Simulation summary

With PBEsol, we obtain for NiSi2 (P4/mmm) (remark: without LO-TO splitting) a highest phonon wavenumber at q = 0 (without LO–TO splitting) of 475 1/cm.
Calculations on γ-TiCu (P4/nmm) (+1.5% biaxial strain in the (110) plane) with PBEsol (remark: without LO-TO splitting) yield a highest phonon wavenumber at q = 0 (without LO–TO splitting) of 302 1/cm.
With PET-MAD-S 1.6 (machine-learned potential), we obtain for Y4NS3 (I4/mmm) (remark: without LO-TO splitting) a highest phonon wavenumber at q = 0 (without LO–TO splitting) of 396 1/cm.
With r2SCAN, we obtain for zinc-blende AlSb (remark: without LO-TO splitting) a highest phonon wavenumber at q = 0 (without LO–TO splitting) of 316 1/cm. When it is measured, the highest zone-centre phonon is 319 cm⁻¹ (infrared reststrahlen reflectivity).
Calculations on Sc2GeSe (R-3m) (sheared by +3.38% between the [0001] and [1-100] axes) with HISS (remark: without LO-TO splitting) yield a highest phonon wavenumber at q = 0 (without LO–TO splitting) of 280 1/cm.
With r2SCAN, we obtain for Na2Tl3Br5 (C2/m) (remark: without LO-TO splitting) a highest phonon wavenumber at q = 0 (without LO–TO splitting) of 153 1/cm.
Calculations on GaSc2In3N6 (P3m1) with PET-OMat-S (machine-learned potential) (remark: without LO-TO splitting) yield a highest phonon wavenumber at q = 0 (without LO–TO splitting) of 585 1/cm.
With PBEsol, we obtain for Y6Zn4AlGa (C2/m) (remark: without LO-TO splitting) a highest phonon wavenumber at q = 0 (without LO–TO splitting) of 251 1/cm.
With PBEsol, we obtain for LaCu2SiAs (I4mm) (remark: without LO-TO splitting) a highest phonon wavenumber at q = 0 (without LO–TO splitting) of 343 1/cm.
With r2SCAN, we obtain for Cd2Zn4S3Se3 (P3m1) (remark: without LO-TO splitting) a highest phonon wavenumber at q = 0 (without LO–TO splitting) of 324 1/cm.
Calculations on Sr2LaBiO6 (R-3) (at the lattice parameters of Ca2LaBiO6) with SevenNet-l3i5 (machine-learned potential) (remark: without LO-TO splitting) yield a highest phonon wavenumber at q = 0 (without LO–TO splitting) of 643 1/cm.
Calculations on Mg2YSi2 (P4/mmm) (+0.8% isotropic strain within the (001) plane) with PET-OMAD-S (machine-learned potential) (remark: without LO-TO splitting) yield a highest phonon wavenumber at q = 0 (without LO–TO splitting) of 479 1/cm.
With r2SCAN, we obtain for Cu2HgSiS4 (Pc) (+3% shear strain between [001] and [010]) (remark: without LO-TO splitting) a highest phonon wavenumber at q = 0 (without LO–TO splitting) of 512 1/cm.
With PBEsol, we obtain for MgIn2SeS2Te (P1) (at the lattice parameters of MgGa2SeS2Te) (remark: without LO-TO splitting) a highest phonon wavenumber at q = 0 (without LO–TO splitting) of 368 1/cm.
With PBEsol, we obtain for Cs4Cu4Te3Se (Cm) (remark: without LO-TO splitting) a highest phonon wavenumber at q = 0 (without LO–TO splitting) of 312 1/cm.
With r²SCAN+rVV10, we obtain for hexagonal MoTe2 (remark: without LO-TO splitting) a highest phonon wavenumber at q = 0 (without LO–TO splitting) of 293 1/cm. Experimentally, it has a highest zone-centre phonon of 290 cm⁻¹ (micro-Raman).
With HSE12s, we obtain for MoN (P6_3/mmc) (uniaxially strained by -0.5% along [0001]) (remark: without LO-TO splitting) a highest phonon wavenumber at q = 0 (without LO–TO splitting) of 661 1/cm.
With r2SCAN, we obtain for Ga2Al5N7 (R3m) (remark: without LO-TO splitting) a highest phonon wavenumber at q = 0 (without LO–TO splitting) of 876 1/cm.
With r2SCAN, we obtain for inverse Heusler Mn2FeGa (F-43m) ((001) in-plane biaxial strain of -3%, no out-of-plane cell relaxation) (remark: without LO-TO splitting) a highest phonon wavenumber at q = 0 (without LO–TO splitting) of 313 1/cm.
Calculations on Li6YLuAs4 (C2/m) ((100) in-plane biaxial strain of +3%, no out-of-plane cell relaxation) with r2SCAN (remark: without LO-TO splitting) yield a highest phonon wavenumber at q = 0 (without LO–TO splitting) of 431 1/cm.
With r²SCAN+D3(BJ), we obtain for HfMoS3Te (P3m1) (1 GPa) (remark: without LO-TO splitting) a highest phonon wavenumber at q = 0 (without LO–TO splitting) of 439 1/cm.
With optPBE-vdW, we obtain for hexagonal WC (P-6m2) (+1.6% uniaxial strain along [0001]) (remark: without LO-TO splitting) a highest phonon wavenumber at q = 0 (without LO–TO splitting) of 580 1/cm.
With rev-vdW-DF2, we obtain for AlSbSiSe (P3m1) (remark: without LO-TO splitting) a highest phonon wavenumber at q = 0 (without LO–TO splitting) of 466 1/cm.
Calculations on NaAgAsCl6 (C2) with r2SCAN (remark: without LO-TO splitting) yield a highest phonon wavenumber at q = 0 (without LO–TO splitting) of 299 1/cm.
With MACE-MPA-0 (machine-learned potential), we obtain for HfNb2Mn (Immm) (remark: without LO-TO splitting) a highest phonon wavenumber at q = 0 (without LO–TO splitting) of 223 1/cm.
With r2SCAN, we obtain for Mg4SnTe5 (I4/mmm) (remark: without LO-TO splitting) a highest phonon wavenumber at q = 0 (without LO–TO splitting) of 218 1/cm.
Calculations on MgHfAg2 (Fm-3m) with r2SCAN (remark: without LO-TO splitting) yield a highest phonon wavenumber at q = 0 (without LO–TO splitting) of 239 1/cm.
With HSE06, we obtain for YIn (Cmcm) (remark: doubtful: it relaxed to a cell whose proportions differ from the given one's by over 8%; without LO-TO splitting) a highest phonon wavenumber at q = 0 (without LO–TO splitting) of 166 1/cm.
Calculations on A15 Mo3Si with r2SCAN (remark: without LO-TO splitting) yield a highest phonon wavenumber at q = 0 (without LO–TO splitting) of 339 1/cm.
With PBEsol, we obtain for Hf2TaMo3 (Cmm2) (remark: without LO-TO splitting) a highest phonon wavenumber at q = 0 (without LO–TO splitting) of 231 1/cm.
With PBEsol, we obtain for ZrGeO4 (I4_1/a) ((001) in-plane biaxial strain of +1.5%, no out-of-plane cell relaxation) (remark: without LO-TO splitting) a highest phonon wavenumber at q = 0 (without LO–TO splitting) of 733 1/cm. Measurements on unstrained ZrGeO4 (I41/a) find a highest zone-centre phonon of 802 cm⁻¹ (powder, Raman spectroscopy).
With PBEsol, we obtain for Al2Sn2Se3S (Fmm2) (uniaxially strained by -3% along [010]) (remark: without LO-TO splitting) a highest phonon wavenumber at q = 0 (without LO–TO splitting) of 439 1/cm.